Simulation summary

[r²SCAN+rVV10] Pd3AgAuZn4Al (space group No. 99): E_form = -0.47 eV/atom
[r²SCAN+rVV10] Al(PF6)3 (space group No. 155): E_form = -2.94 eV/atom
[rev-vdW-DF2] ordered GeSe0.5S0.5 (space group No. 31): E_form = -0.28 eV/atom
[r²SCAN] Ni2B (space group No. 70): E_form = -0.26 eV/atom; vs lab value: Ni2B (tetragonal, I4/mcm): formation enthalpy -63.8 kJ/mol (298 K)
[GGA-PBEsol] Mo9Ge (space group No. 12): E_form = -0.03 eV/atom
[r²SCAN+rVV10] MnNb3S6 (space group No. 156): E_form = -1.20 eV/atom
[r²SCAN+rVV10] AgMoPO4F2 (space group P-1): E_form = -2.12 eV/atom
[r²SCAN+rVV10] Zr3CO4 (space group No. 166): E_form = -3.01 eV/atom
[r²SCAN+rVV10] Ru2P2S (space group No. 12): E_form = -0.46 eV/atom
[r²SCAN] Rh2CoGa (space group No. 225): E_form = -0.37 eV/atom
[r²SCAN] CrMn2Co3B3 (space group No. 51): E_form = -0.32 eV/atom
[B3LYP] KLa4AlTi2O12 (space group No. 123): E_form = -3.46 eV/atom
[r²SCAN+rVV10] pseudocubic Si3P4 (space group No. 215): E_form = -0.15 eV/atom
[r²SCAN] Cs2MgNbTe4 (space group No. 121): E_form = -0.91 eV/atom
[r²SCAN+U] Ti2TcO6 (space group No. 113): E_form = -2.78 eV/atom
[r²SCAN] Pt2In3Al2 (space group No. 71): E_form = -0.63 eV/atom
[r²SCAN+rVV10] SrY2F8 (space group No. 12): E_form = -4.46 eV/atom
[r²SCAN] Ca2GaSnN3 (space group No. 2): E_form = -0.69 eV/atom
[r²SCAN] LaNb2O6 (space group No. 62): E_form = -3.19 eV/atom
[r²SCAN+rVV10] SbAsS3 (space group No. 62): E_form = -0.21 eV/atom
[r²SCAN] SrCrTiO6 (space group I4/mmm): E_form = -2.49 eV/atom
[r²SCAN+rVV10] V2MnCo3 (space group No. 164): E_form = -0.18 eV/atom
[r²SCAN] Mo4RhB4 (space group No. 115): E_form = -0.43 eV/atom
[HSE] HgMn4Te4 (space group No. 139): E_form = -0.64 eV/atom
[r²SCAN] Ti4C3N (space group No. 166): E_form = -1.25 eV/atom
[r²SCAN+rVV10] Cd2BeTe3 (space group No. 169): E_form = -0.47 eV/atom
[r²SCAN] Tl2O(O2) (space group No. 12): E_form = -0.40 eV/atom; vs lab value: Tl2O(O2) (Ia-3): formation enthalpy -390 kJ/mol, or -0.809 eV/atom (298 K, Kubaschewski thermochemical tables)
[r²SCAN] Sc(BrO3)(SeO4) (space group No. 143): E_form = -1.14 eV/atom
[r²SCAN] SrHf2CoP4 (space group P63mc): E_form = -1.10 eV/atom
[HSE] MgRu2O6 (space group No. 136): E_form = -1.34 eV/atom
[r²SCAN+U] CoFe2O4 (space group No. 74): E_form = -1.60 eV/atom; vs lab value: CoFe2O4 (cubic, Fd-3m): formation enthalpy -1088.7 kJ/mol, or -1.6119 eV/atom (298 K)
[r²SCAN] MnAl4 (space group No. 63): E_form = -0.15 eV/atom; vs lab value: MnAl4 (phase not stated): formation enthalpy -20.6 kcal/mol, or -0.179 eV/atom (298 K)